Computed values

Calculations on ZrTiPSe2 in P2/m with HSE12s (remark: doubtful: it includes the strain energy of another functional's geometry) yield an energy of mixing ΔE_mix (reference states: Ti2PSe2 and Zr2PSe2, both in space group R-3m) of 32.17 meV atom⁻¹.
With PBEsol, we obtain for Be2Cd2HgS5 in R3m a direction-averaged hole mass mh (harmonic mean) of 0.362 m₀, a shear modulus (VRH average) of 22.33 GPa, a polycrystalline Young's modulus (Hill) of 60.29 GPa, a C11 of 87.55 GPa and a C12 of 45.21 GPa.
With PET-OMat-S (machine-learned potential), we obtain for NiCu in R-3m an E_f of 0.01 eV/atom.
With GFN1-xTB (tight binding), we obtain for Zr3S2Se4 in R3 (ε_[0001] = -1%, uniaxial) (remark: doubtful: it relaxed to a cell whose proportions differ from the given one's by over 8%) a lowest optical-branch frequency at the BZ center (negative for an imaginary mode) of 47.55 cm-1.
With r²SCAN, we obtain for Ge5Sn3 in P-4m2 an E_f of 0.08 eV/atom.
Calculations on Sc2In2GaN5 in R3m with PET-OMAD-S+D3(BJ) (machine-learned potential) yield a C44 of 90.46 GPa, a Poisson's ratio (Voigt–Reuss–Hill average) of 0.285, a longitudinal wave velocity of the polycrystalline aggregate of 7.029 km/s, a transverse elastic wave velocity in the polycrystal of 3.854 km/s and a Debye temperature ΘD from the average sound velocity of 573.4 K.
Calculations on ThOHF in R-3m with SevenNet-0+D3(BJ) (machine-learned potential) yield a bulk modulus of 56 GPa.
With BEEF-vdW, we obtain for LaAlO3 in Imma a volume per atom of 11.2 Å³ per atom. Measurements on LaAlO3 (Pm-3m) find a volume of 11.08 Å³/atom (diffraction).
With r²SCAN, we obtain for Au2AgNiIn2 in P-4m2 a mean density of states in a window of roughly ±0.2 eV centred on EF of 0.493 states/eV per atom.
Calculations on SrCu in R-3m with optB88-vdW yield a lowest optical-branch frequency at the BZ center (negative for an imaginary mode) of 73.73 cm-1.
Calculations on LaMo2B2N in I4/mmm with LAK yield a volume per atom of 14.1 Å³ per atom.
Calculations on Zr2TaIn in P4/mmm with PBEsol yield a bulk modulus of 120 GPa.
With PBEsol, we obtain for 18R-ZnS a lowest optical-branch frequency at the BZ center (negative for an imaginary mode) of 42.23 cm-1, a mean electronic dielectric constant ε∞ of 6.074, a n∞ (orientational average) of 2.465 and a ne − no of 0.008. As measured, ZnS (phase not stated) has an electronic permittivity of 5.13 and a refractive index of 2.356 (Ag-activated). As measured, ZnS (wurtzite, P63mc) has a size of the birefringence of 0.004 (single crystal, at 1400 nm).
Calculations on Mg4SbPN6 in Cm with r²SCAN yield a crystal density of 3.799 g/cc, an average distance from each atom to its closest neighbor of 1.862 Å, an a of 5.774 Å, a unit-cell parameter b of 9.965 Å, a lattice parameter c of 5.075 Å and a conventional-cell β of 90.32 degrees.
Calculations on MoCuAl in Fmmm with PBEsol yield a mean density of states in a window of roughly ±0.2 eV centred on EF of 0.509 states/eV per atom, an orientationally averaged unscreened plasma frequency of 3.760 eV and a ρ × λ (directional average) of 15.38 10⁻¹⁶ Ω m².
Calculations on V2MoFe in Fm-3m (on the lattice of V2CrFe) with WC yield a net spin moment of 0.00 μ_B/atom.
With r²SCAN, we obtain for HfTi2B6 in P6/mmm (keeping the HfZr2B6 lattice) a mean density of states in a window of roughly ±0.2 eV centred on EF of 0.143 states/eV per atom.
With HSE06+D3, we obtain for InSe in C2/m (ε_[001] = -1.5%, uniaxial) a lowest optical-branch frequency at the BZ center (negative for an imaginary mode) of 66.24 cm-1.
Calculations on Ni3Pb in Pm-3m with HSE06 yield an E_f of 0.13 eV/atom.
With PBEsol, we obtain for SiSnGe2O8 in Imm2 (remark: without LO-TO splitting) a highest-frequency Γ mode without LO–TO splitting of 849 cm-1.
With PBEsol, we obtain for CsC in P-62m a lowest optical-branch frequency at the BZ center (negative for an imaginary mode) of -42.07 cm-1, a mean electronic dielectric constant ε∞ of 3.246, a n∞ (orientational average) of 1.802 and a ne − no of 0.072.
With sX-LDA, we obtain for Ge2SiC in Pmm2 a mean density of states in a window of roughly ±0.2 eV centred on EF of 0.194 states/eV per atom and a Fermi-surface average of vF of 10.46 10⁵ m/s.
Calculations on Ir2Cu2Ag in C2/m with AM05 yield a mean density of states in a window of roughly ±0.2 eV centred on EF of 0.668 states/eV per atom.
With PBEsol, we obtain for K2SnHfSe4 in P2/m ([100]–[010] shear strain: +2.25%) a total energy per atom referenced to zero strain of 1.342 meV atom⁻¹ and a σ_shear of 0.700 GPa.